Cs3PuO4(OH)2·3H2O (C2/c): theory against experiment

Volume. In the lab it is 13.76 Å³/atom (293 K, diffraction). Calculations give 13.71 Å³/atom with r2SCAN+U, 13.21 Å³/atom with r2SCAN+rVV10 and 13.72 Å³/atom with r2SCAN meta-GGA.